When monoclinic SbNbSe<sub>4</sub> in P2/m, #10 is calculated with optB88-vdW, the N(E) within ~0.2 eV of E<sub>F</sub> is 0.213 states/eV per atom.

When a 2D form of hexagonal tantalum ditelluride (TaTe<sub>2</sub>) in P6<sub>3</sub>mc, #186 (4 layers) is calculated with DFT (LDA), the N(E) within ~0.2 eV of E<sub>F</sub> is 0.849 states/eV per atom.

When CaF2-type cobalt disilicide is calculated with DFT (LDA), the N(E) within ~0.2 eV of E<sub>F</sub> is 0.342 states/eV per atom and the ⟨v<sub>F</sub>⟩ is 7.483 10⁵ m/s.

When Co (cubic close-packed (fcc), nanocrystalline, Fm-3m) is measured, the ordered moment is 1.8 μB (film, 21.6 nm, for Co, 300 K, SQUID magnetometry). We ran DFT (PBE) on Co in Fm-3m and found that its N(E) within ~0.2 eV of E<sub>F</sub> is 1.188 states/eV per atom, its ⟨v<sub>F</sub>⟩ is 3.697 10⁵ m/s, its degree of spin polarisation around E<sub>F</sub> is -74.44 % and its maximum spin magnetic moment on a single atom is 1.680 Bohr magnetons.

When the (001) surface of FeB-type titanium monosilicide (19.9 Å film) is calculated with DFT (LDA), the N(E) within ~0.2 eV of E<sub>F</sub> is 0.602 states/eV per atom.

When the (010) surface of orthorhombic NiCoGeSi in Pmc2<sub>1</sub>, #26 (11.6 Å film) is calculated with DFT (LDA), the N(E) within ~0.2 eV of E<sub>F</sub> is 0.356 states/eV per atom.

We ran DFT (PBEsol) on the (100) surface of tetragonal NiPtSi in I-4m2, #119 (9.7 Å film) and found that its N(E) within ~0.2 eV of E<sub>F</sub> is 0.427 states/eV per atom.

Experimentally, Ni3Mn (Pm-3m) has an ordered moment of 3.18 μB (powder, for Mn, ordered, W = 0.905, neutron diffraction). We ran DFT (LDA) on L12 Ni<sub>3</sub>Mn and found that its N(E) within ~0.2 eV of E<sub>F</sub> is 1.303 states/eV per atom, its ⟨v<sub>F</sub>⟩ is 2.110 10⁵ m/s, its degree of spin polarisation around E<sub>F</sub> is 22.59 % and its maximum spin magnetic moment on a single atom is 2.773 Bohr magnetons.

We ran DFT (PBE) on the (101) surface of tetragonal copper(II) oxide (CuO) in P4<sub>2</sub>/mmc, #131 (10.1 Å film) and found that its N(E) within ~0.2 eV of E<sub>F</sub> is 0.580 states/eV per atom.

We ran DFT (PBEsol) on the (110) surface of orthorhombic PdPtSi<sub>2</sub> in Pmc2<sub>1</sub>, #26 (9.2 Å film) and found that its N(E) within ~0.2 eV of E<sub>F</sub> is 0.351 states/eV per atom.

When the (110) surface of MnZn in Pm-3m (6.2 Å film) is calculated with DFT (PBEsol), the N(E) within ~0.2 eV of E<sub>F</sub> is 0.869 states/eV per atom and the maximum spin magnetic moment on a single atom is 3.336 Bohr magnetons.

When the (0001) surface of rhombohedral ordered W<sub>0.8</sub>Mo<sub>0.2</sub> in R-3m, #166 (13.6 Å film) is calculated with DFT (PBEsol), the N(E) within ~0.2 eV of E<sub>F</sub> is 0.564 states/eV per atom.

We ran DFT (PBE) on the (11-20) surface of hexagonal NbSc in P-6m2, #187 (4.6 Å film) and found that its N(E) within ~0.2 eV of E<sub>F</sub> is 1.632 states/eV per atom.

Experiment gives Pt3Mn (Pm-3m) an ordered moment of 3.64 μB (Cu3Au type, for Mn, ordered state). When Cu3Au-type Pt<sub>3</sub>Mn is calculated with DFT (LDA), the N(E) within ~0.2 eV of E<sub>F</sub> is 0.902 states/eV per atom, the degree of spin polarisation around E<sub>F</sub> is 38.25 % and the maximum spin magnetic moment on a single atom is 3.447 Bohr magnetons.

When the (10-10) surface of rhombohedral nickel monoaluminide (NiAl) in R-3m, #166 (7.0 Å film) is calculated with DFT (LDA), the N(E) within ~0.2 eV of E<sub>F</sub> is 0.520 states/eV per atom.

When the (100) surface of MnP-type nickel monosilicide in Pnma, #62 (10.4 Å film) is calculated with DFT (PBE), the N(E) within ~0.2 eV of E<sub>F</sub> is 0.397 states/eV per atom.

We ran r²SCAN+rVV10 on the (0001) surface of hexagonal SnMn<sub>3</sub> in P6<sub>3</sub>/mmc, #194 (4.2 Å film) and found that its N(E) within ~0.2 eV of E<sub>F</sub> is 0.843 states/eV per atom, its degree of spin polarisation around E<sub>F</sub> is -44.10 % and its maximum spin magnetic moment on a single atom is 3.381 Bohr magnetons.

When a 2D form of rhombohedral niobium disulphide (NbS<sub>2</sub>) in R-3m, #166 (2 layers) is calculated with DFT (LDA), the N(E) within ~0.2 eV of E<sub>F</sub> is 0.584 states/eV per atom.

When the (100) surface of tetragonal MoWTa in I4mm, #107 (9.5 Å film) is calculated with DFT (PBE), the N(E) within ~0.2 eV of E<sub>F</sub> is 0.937 states/eV per atom.

When the (11-20) surface of trigonal PbSiGe<sub>2</sub> in P3m1, #156 (4.2 Å film) is calculated with r²SCAN+SOC (remark: doubtful), the N(E) within ~0.2 eV of E<sub>F</sub> is 0.280 states/eV per atom.

When the (001) surface of tetragonal Ti<sub>3</sub>CN<sub>2</sub> in I4/mmm, #139 (12.7 Å film) is calculated with DFT (r2SCAN), the N(E) within ~0.2 eV of E<sub>F</sub> is 0.351 states/eV per atom.

We ran LDA (VWN) on 1T-platinum diselenide in P-3m1, #164 and found that its N(E) within ~0.2 eV of E<sub>F</sub> is 0.249 states/eV per atom.

When trigonal FeTiS<sub>2</sub> in P-3m1, #164 is calculated with DFT (PBE), the N(E) within ~0.2 eV of E<sub>F</sub> is 0.757 states/eV per atom, the ⟨v<sub>F</sub>⟩ is 2.488 10⁵ m/s, the degree of spin polarisation around E<sub>F</sub> is -57.28 % and the maximum spin magnetic moment on a single atom is 2.589 Bohr magnetons.

When the (001) surface of Ni3In2Bi2 in C2/m (5.1 Å film) is calculated with DFT (r2SCAN), the N(E) within ~0.2 eV of E<sub>F</sub> is 0.523 states/eV per atom.